Computed values

PBE run on rhombohedral MgSiO3 (R32), -1.2% [1-100] uniaxial strain (remark: doubtful) finished: direction-averaged hole mass mh (harmonic mean) = 2.551 m_e
rev-vdW-DF2 run on SiC (P3m1), at 1 GPa finished: electronic density of states near the Fermi level (within about 0.2 eV) = 0.180 states/eV per atom
LDA run on GeAsSe, sheet, in-plane εxx = εyy = +2% finished: valence band maximum below the vacuum level = 5.9 eV
rigid-ion Morse (force field) run on SnGeSi2O8 (P3m1) (remark: without LO-TO splitting) finished: highest Γ-point phonon frequency = 1146 cm^-1
PBE run on AuCuSn2 (Imm2), -3% biaxial strain in the (100) plane finished: a = 4.494 Å, cell parameter along the b axis = 10.37 Å, c lattice constant = 7.215 Å, ρ = 9.834 g cm⁻³, mean nearest-neighbor separation = 2.641 Å, minimum first-shell coordination distance d_min of Au = 2.591 Å
PET-MAD-S 1.6 (machine-learned potential) run on monoclinic AlGa3N4 (Pm), (001) in-plane biaxial strain of -2.25% finished: average volume per atom = 11 A^3/atom
optB86b-vdW run on trigonal GeSi3C3Sn (P3m1), P = 6 GPa finished: electronic density of states near the Fermi level (within about 0.2 eV) = 0.229 states/eV per atom
PBE+D3(BJ) run on orthorhombic CuSbSe2 (Pmn2_1) finished: electronic density of states near the Fermi level (within about 0.2 eV) = 0.302 states/eV per atom
MACE-MPA-0 (machine-learned potential) run on hexagonal diamond Si (P63/mmc), -1.5% biaxial strain in the (0001) plane finished: average volume per atom = 20 A^3/atom; vs experimental value: unstrained Si (Fd-3m): volume = 20.02 Å³/atom (298 K, diffraction)
PET-OMAD-S (machine-learned potential) run on WMoN2 (P3m1) finished: formation enthalpy = -0.5 eV/atom
PBE run on monoclinic Ni3PdSi4 (Pm), (100) in-plane biaxial strain of +2.25% finished: average volume per atom = 13 A^3/atom
r²SCAN run on trigonal Sn2GeTe3 (P-3m1), -1% [0001] uniaxial strain (remark: doubtful) finished: energy difference ΔE with respect to the unstrained lattice = 0.515 meV per atom
PBE+U run on Na2TiCr2O7 (Fmmm) finished: average volume per atom = 11 A^3/atom
LAK run on orthorhombic Pb2SSe (Pmmm) finished: average volume per atom = 30 A^3/atom
HSE06@PBE run on SnO, sheet finished: electron affinity χ = 2.7 eV
PBE run on monoclinic Ru5W2Ta3 (P2/m), P = 12 GPa finished: average volume per atom = 15 A^3/atom
PBE0 run on trigonal Zn2SSe (P3m1), under biaxial strain of -4.5% in the (0001) plane, other dimensions fixed finished: theoretical direct band gap = 3.154 eV
optB88-vdW run on cubic Na4Br3Cl (Pm-3m), (001) in-plane biaxial strain of +1% finished: direction-averaged hole mass mh (harmonic mean) = 1.084 m_e, energy difference ΔE with respect to the unstrained lattice = 0.832 meV per atom, mean in-plane normal stress in the tension-positive convention = 0.512 GPa
r²SCAN run on monoclinic WSnO5 (Cm), (001) in-plane biaxial strain of +1.5% finished: energy difference ΔE with respect to the unstrained lattice = 4.091 meV per atom, mean in-plane normal stress in the tension-positive convention = 3.590 GPa
r²SCAN run on orthorhombic TaTiSi4 (F222) finished: electronic density of states near the Fermi level (within about 0.2 eV) = 0.246 states/eV per atom
GFN1-xTB (tight binding) run on Al3P2As (P-3m1) finished: elastic modulus C44 = 53.34 GPa, isotropic Poisson ratio (VRH) = 0.303, longitudinal wave speed cL in a polycrystal = 6.291 km/s, aggregate shear-wave velocity VS = 3.343 km/s, elastic Debye temperature θD = 432.6 K
PBE run on LaLuO3 (P3m1) finished: formation enthalpy = -3.4 eV/atom
PBE+U run on rhombohedral NiMnRb2F6 (R3m) finished: net magnetic moment μ = 0.2 μ_B/atom
PBEsol run on monoclinic AgAuRh2 (P2/m) finished: ρ = 14.07 g cm⁻³, mean nearest-neighbor separation = 2.758 Å, a = 4.792 Å, cell parameter along the b axis = 2.758 Å, c lattice constant = 4.835 Å, β angle of the conventional unit cell = 109.5 degrees